First-principles data

Compound	Space group	Case	Functional	Remark	Result	experiment
GeO$_{4}$Sn$_{3}$	-	two-dimensional structure	PBEsol	doubtful	ionization potential (IP) 5.31 eV	-
Al2NP	R3m	-0.75% biaxial strain in the (0001) plane	revPBE	-	mean atomic volume 15.4 Å3/atom	-
AsCrSe$_{4}$	-	two-dimensional structure	PBEsol	-	magnetic moment 0.34 μB/atom	-
AsNa$_{3}$	P6$_{3}$/mmc	-	PET-OMat-S (machine-learned potential)	-	mean atomic volume 25.5 Å3/atom	volume = 25.17 Å³/atom (diffraction)
neighborite (F$_{3}$MgNa)	-	+2.25% biaxial strain in the (001) plane	r2SCAN	-	frequency of the lowest Γ-point optical mode (negative values denote imaginary frequencies) 97.62 cm-1; one-third of the trace of the high-frequency dielectric tensor 1.895; long-wavelength index of refraction (isotropic average) 1.377	unstrained F3MgNa (Pnma): refractive index = 1.364 (at 589 nm, 298 K, mean refractive index in sodium light)
Fe$_{3}$La$_{4}$MnSi$_{4}$	P$\bar{4}$m2	+3% biaxial strain in the (110) plane	PBEsol	-	lattice strain perpendicular to the (110) planes -1.019 %	-
BaSrNb2O6	Fm-3m	on the lattice of BaSrTi2O6	PBE	-	mean nearest-neighbour distance 2.157 angstrom; mean distance between the niobium site and the 6 closest atoms 1.992 angstrom	-
CsSnClIBr	P4/mmm	-1.2% uniaxial strain along [100]	PET-OMAD-S (machine-learned potential)	-	mean atomic volume 38.7 Å3/atom	-
CsO	Immm	+2% biaxial strain in the (100) plane, other dimensions held	HSE06@PBE	-	calculated VBM–CBM gap 3.38 eV	-
CoGeMn	P6$_{3}$/mmc	-	PBE	-	magnetic moment 0.92 μB/atom	saturation moment per atom = 0.9 μB (Ni2In type)
GeIr$_{3}$PtSi$_{3}$	Pm	-	PBE	-	mean atomic volume 15.1 Å3/atom	-
Bi$_{2}$Ge$_{2}$Te$_{5}$	Cm	+3% biaxial strain in the (010) plane	optB88-vdW	-	mean atomic volume 36.7 Å3/atom	-